Calculated properties

Calculations on NiVO4 (space group C2/m) with MACE-MPA-0 (machine-learned potential) yield a volume of 11.7 Å³/atom.
With DFT (PBEsol), we obtain for CsHgNO3Cl2 (space group P63/mmc) (-0.5% biaxial strain in the (10-10) plane) a volume of 21.6 Å³/atom.
Calculations on Sb4MnSe8 (space group R-3m) with DFT (r2SCAN) yield a volume of 26.3 Å³/atom.
As measured, Bi2Te3 (R-3m) has a volume of 33.87 Å³/atom (diffraction). Calculations on Bi2Te3 (space group C2) with r2SCAN+D3(BJ) yield a volume of 35.9 Å³/atom.
Calculations on CaIrAlO6 (space group P-31c) with GAM yield a volume of 12.5 Å³/atom.
Calculations on Na2GeSSe2 (space group Cmc21) with PET-MAD-S 1.6 (machine-learned potential) yield a volume of 27.3 Å³/atom.
Calculations on Ag3Sn2 (space group C2/m) with DFT (r2SCAN) yield a volume of 21.7 Å³/atom.
With optPBE-vdW, we obtain for InAl4N2P3 (space group R3m) (+1% biaxial strain in the (0001) plane) a volume of 18.0 Å³/atom.
With PET-OMAD-S (machine-learned potential), we obtain for Pt3AuCd4 (space group P4/mmm) a volume of 17.0 Å³/atom.
With hybrid DFT (HSE06), we obtain for YRu2Cd3 (space group P6/mmm) a volume of 19.9 Å³/atom.
Experimentally, C20H8Cl4N2 (P21/c) at ambient pressure has a volume of 11.88 Å³/atom (150 K, diffraction). With r2SCAN+D3(BJ), we obtain for C20H8Cl4N2 (space group P21/c) (at 2 GPa) a volume of 10.4 Å³/atom.
With PET-OMAD-S (machine-learned potential), we obtain for La3YSc2O6 (space group C2/m) a volume of 19.9 Å³/atom.
Experimentally, GaAs (F-43m) has a volume of 22.59 Å³/atom (diffraction). With GFN1-xTB (tight binding), we obtain for wurtzite gallium(III) arsenide (space group P63mc) a volume of 24.1 Å³/atom.
Calculations on BiIrF6 (space group R-3) with DFT (PBEsol) yield a volume of 15.0 Å³/atom.
Measurements on RhIn (Pm-3m) find a volume of 16.32 Å³/atom (diffraction). With AM05, we obtain for CsCl-type RhIn (space group Pm-3m) a volume of 16.1 Å³/atom.
Experimentally, unstrained ZrMo2O8 (C2/c) has a volume of 13.00 Å³/atom (diffraction). Calculations on zirconium molybdate (ZrMo2O8) (space group P-3m1) (+2% uniaxial strain along [11-20]) with rev-vdW-DF2 yield a volume of 15.0 Å³/atom.
Experiment gives Mg0.625Hg0.375 (P63/mcm) a volume of 21.90 Å³/atom (diffraction). Calculations on ordered Mg0.625Hg0.375 (space group Cmmm) with MACE-MPA-0 (machine-learned potential) yield a volume of 21.5 Å³/atom.
Calculations on TiFeN (space group P4/nmm) with hybrid DFT (HSE06) yield a volume of 10.6 Å³/atom.
Calculations on TaHf2S2Se4 (space group P3m1) with r2SCAN+rVV10 yield a volume of 23.2 Å³/atom.
Experimentally, C4H2N2O4 (P21/c) at ambient pressure has a volume of 10.12 Å³/atom (293 K, diffraction). With r2SCAN+D3(BJ)-ATM, we obtain for C4H2N2O4 (space group P21/c) (at 4.5 GPa) a volume of 8.5 Å³/atom.
With DFT (PBEsol), we obtain for FeMnPt3Ni (space group P4mm) (remark: not the ground state) a volume of 13.4 Å³/atom.
With DFT (r2SCAN), we obtain for SiSn (space group P3m1) a volume of 27.2 Å³/atom.
With hybrid DFT (HSE06), we obtain for Ba2La2O5 (space group P4/mmm) a volume of 20.4 Å³/atom.
With EAM (force field), we obtain for L12 FePd3 (at 7.5 GPa) a volume of 13.5 Å³/atom.